Formula; Space group; System; experimental value; Theory; Remark; Result
CrTaO4; No. 109; (001) plane strained biaxially by +1%; -; DFT (PBEsol); -; out-of-plane strain ε⊥ for the (001) orientation -0.737 %
Pb2ScTaO6; No. 38; -; -; DFT (LDA); -; harmonic average of the effective mass of holes over crystal directions 0.614 m0
Hf3N4; Fd-3m; -; "Hf3N4 (cubic Th3P4 type, I-43d): band gap = 1.8 eV (nearly direct; spectroscopy combined with theory, soft X-ray spectroscopy)"; HSE06@PBE; -; calculated minimum vertical band gap 2.177 eV
ordered W0.75Mo0.25O3; No. 99; under an applied pressure of 12 GPa; -; DFT (PBE); doubtful; effective mass of electrons 0.22 m0
α-PbF2; -; (010) plane strained biaxially by +1%; unstrained PbF2 (Pnma): volume = 16.01 Å³/atom (diffraction); SevenNet-0 (machine-learned potential); -; mean atomic volume 17.0 Å³ per atom
Ga2NP; P-4m2; -2.4% uniaxial strain along [100]; -; PET-MAD-S 1.6 (machine-learned potential); -; "E(ε) − E(0) 5.359 meV per atom; σ (uniaxial, tension positive) -4.482 GPa"
SnS2; -; two-dimensional structure; -; DFT (LDA); -; effective mass of electrons 0.36 m0
AlSb; F-43m; -3% biaxial strain in the (001) plane; unstrained AlSb (sphalerite, F-43m): band gap = 1.6 eV (298 K); DFT (PBE); -; calculated band gap 1.06 eV
MgCdZn2S4; No. 38; (010) plane strained biaxially by +3.6%; -; PET-OMat-S (machine-learned potential); -; mean atomic volume 23.4 Å³ per atom
ZrTi2Mo3N6; P3m1; -; -; DFT (r2SCAN); -; mean atomic volume 10.2 Å³ per atom
TaN; No. 194; -; TaN (phase not stated): bulk modulus = 288 GPa; DFT (r2SCAN); -; compression modulus 348 GPa
Pd2CuSn; No. 25; -; -; MACE-MPA-0 (machine-learned potential); without LO-TO splitting; highest optical phonon frequency at Γ 190 cm^-1
SnGe2C; No. 187; -; -; PW91; -; lowest zone-center optical phonon frequency (negative if imaginary) 44.46 cm^-1
LiPb2O6I; No. 225; (111)-plane biaxial strain: +3%, cell clamped out of plane; -; HSE06@PBE; -; calculated minimum vertical band gap 3.811 eV
KInF4; I-4m2; -; -; DFT (PBE); -; "crystallographic density Dx 3.510 g/cm3; average nearest-neighbour interatomic distance 2.137 Å; lattice parameter a 7.930 Å; lattice constant c 3.460 Å; average of the 4 shortest interatomic distances from the In site 2.020 Å"
IrCoNiSi6; No. 107; (001) plane strained biaxially by +1.5%; -; DFT (r2SCAN); -; density of states N(E) averaged over approximately EF ± 0.2 eV 0.288 states/eV per atom
W2MoIrO8; No. 35; -; -; DFT (r2SCAN); -; mean atomic volume 11.1 Å³ per atom
ordered PtGe0.25Si0.75; No. 6; (100) plane strained biaxially by -2.4%; -; DFT (PBEsol); -; mean atomic volume 15.0 Å³ per atom
ordered Ga0.5Al0.5P; No. 156; +3% strain along [0001], no Poisson relaxation; -; MACE-MPA-0 (machine-learned potential); -; "E(ε) − E(0) 10.51 meV per atom; σ (uniaxial, tension positive) 5.219 GPa"
Cd3SeTe2; No. 119; -; -; DFT (LDA); -; calculated minimum vertical band gap 0.443 eV
ordered Ta0.5Nb0.5C; No. 174; under an applied pressure of 10 GPa; -; RPBE; -; density of states N(E) averaged over approximately EF ± 0.4 eV 0.515 states/eV per atom
PbZrO3; No. 99; -; -; GW (G0W0 from PBE); -; calculated band gap 2.85 eV
GaSb; Pa-3; -; GaSb (F-43m): formation enthalpy = -41.9 kJ/mol; DFT (LDA); doubtful: it includes the strain energy of another functional's geometry; formation energy from the elements -0.04 eV per atom
Ti2Mo2CN; No. 119; (100) plane strained biaxially by -1.2%; -; DFT (PBE); -; "density of states N(E) averaged over approximately EF ± 0.2 eV 0.813 states/eV per atom; E(ε) − E(0) 4.165 meV per atom; average of the two in-plane principal stresses (tension taken as positive) -4.400 GPa"
AlVS4; No. 187; same cell size and shape as CrVS4; -; DFT (LDA); -; net magnetic moment μ 0.02 μ_B/atom
TaMo3; No. 123; same cell size and shape as WMo3; -; DFT (PBEsol); -; calculated band gap 0.00 eV
ordered Hf0.2Zr0.8N; No. 87; -; -; PET-OMat-S (machine-learned potential); -; formation energy from the elements -1.82 eV per atom
TiMoSe4; No. 187; under uniaxial strain of +2% in the [0001] direction; -; GFN1-xTB (tight binding); doubtful: it relaxed to a cell whose proportions differ from the given one's by over 8%; "density of states N(E) averaged over approximately EF ± 0.2 eV 0.250 states/eV per atom; E(ε) − E(0) 1.233 meV per atom; σ (uniaxial, tension positive) 1.268 GPa"
PtSiCSn; No. 156; -; -; optB88-vdW; doubtful: it includes the strain energy of another functional's geometry; formation energy from the elements 0.13 eV per atom
HfZr3N4; P4/mmm; -; -; SevenNet-l3i5 (machine-learned potential); without LO-TO splitting; highest optical phonon frequency at Γ 500 cm^-1
In2AlAs3; No. 6; under uniaxial strain of -2.4% in the [100] direction; -; DFT (r2SCAN); -; mean atomic volume 26.1 Å³ per atom
LiBiSe3; No. 167; -; -; SevenNet-l3i5 (machine-learned potential); doubtful: it relaxed to a cell whose proportions differ from the given one's by over 8%; formation energy from the elements -0.25 eV per atom